crystal; symmetry; method; volume [Å³/atom]; measured
C40 CrSi2; No. 180; DFT-r2SCAN; 12; volume = 12.02 Å³/atom (diffraction)